crystal  space group  case  observed  method  remark  calculated energy band gap [eV]
trigonal sodium calcium lanthanum bromide NaCaLaBr6  P3  -1.5% equibiaxial strain in (11-20)  -  DFT-PBEsol  -  3.24
trigonal cadmium mercury manganese telluride Cd3HgMn2Te6  P3m1  -  -  CAM-B3LYP  not the ground state  3.37
rhombohedral Ge2Sb2Se5  R3m  -  -  hybrid DFT (HSE06)  -  0.31
rhombohedral AlB3N3P  R3m  -  -  DFT-PBEsol  -  0.00
orthorhombic sulfur dioxide  Fdd2  -  -  SOGGA  -  2.93
rhombohedral rubidium scandium indium bromide Rb2ScInBr6  R3  in the K2ScInBr6 lattice  -  hybrid DFT (HSE06)  -  3.08
rhombohedral mercury cadmium sulfide Hg2Cd3S5  R3m  -  -  GW (G₀W₀@r²SCAN)  -  1.11
monoclinic BaAsH  P21/m  -  -  hybrid DFT (HSE06)  -  1.18
cubic dicalcium silicide  Fm-3m  -  Ca2Si (Pnma): band gap = 0.9 eV (298 K, from conductivity slope or optical absorption edge, not stated which)  HISS  -  1.19
orthorhombic Ag2SnS2Te  Cmc21  -  -  r²SCANh  -  1.17
Sc2AlGaN4  R3m  -  -  CAM-B3LYP  -  5.10
tetragonal TaNbAu2 intermetallic  P4/mmm  -  -  HSE12s  -  0.00
rhombohedral Hf2NiGa3 intermetallic  R-3m  -  -  HSE12s  -  0.00
cubic ruthenium copper nickel phosphide Ru4Cu3NiP4  P-43m  -  -  HSEsol  -  0.00
rhombohedral InGa2B2P5  R3m  -  -  M06-SX  -  0.84
trigonal barium calcium silver phosphide BaCaAg2P2  P-3m1  -  -  hybrid DFT (HSE06)  -  0.59
orthorhombic calcium indate  Cmcm  +1% equibiaxial strain in (100)  unstrained CaIn2O4 (Pnma): band gap = 3.2 eV (powder, approximate, RuO2-loaded photocatalyst)  rev-vdW-DF2  -  1.74
AgAlSiSe4  I-4  -  -  TASK  -  3.17
TaAuAl  P4/nmm  -  -  optB86b-vdW  -  0.00
cubic Hg3Te2Cl2  I213  -  band gap = 3.0 eV  hybrid DFT (HSE06)  -  2.90
rhombohedral magnesium cadmium selenide MgCdSe2  R3m  -2.4% strain applied along the [0001] axis  -  B3LYP  -  2.65
tetragonal Hf3Co2Cu intermetallic  P4/mmm  -  -  LAK  -  0.00
Mn2AlGe  I4mm  -1% uniaxial strain along [110]  -  HSEsol  -  0.00
rhombohedral Sc2AsPO6  R3m  -  -  DD-RSH-CAM  -  6.52
tetragonal WRu2Ni intermetallic  P4/mmm  +1% strain applied along the [001] axis  -  DFT-PBEsol  -  0.00
orthorhombic Cd5S2Te3  Imm2  -  -  DFT (r2SCAN)  -  0.78
hexagonal lithium peroxide  -  -1% strain applied along the [11-20] axis  unstrained LiO (P63/mmc): optical gap = 3.0 eV (powder, 295 K, UV/Vis diffuse reflectance)  DFT (r2SCAN)  -  2.75
triclinic VNIF3  P-1  -  -  r²SCAN+D3(BJ)  -  1.53
cubic HfV4W intermetallic  F-43m  -  -  DFT-PBEsol  -  0.00
omega-iron  -  -  Fe (Im-3m): band gap = 0 eV (a metal, no gap)  HSE03  -  0.00
tetragonal W5Ru3 intermetallic  P-4m2  -  -  HISS  -  0.00
rhombohedral tin disulfide  R-3m  +1.6% equibiaxial strain in (0001)  unstrained SnS2 (2H, P-3m1): band gap = 2.2 eV (indirect)  HSE06+D3(BJ)  -  1.97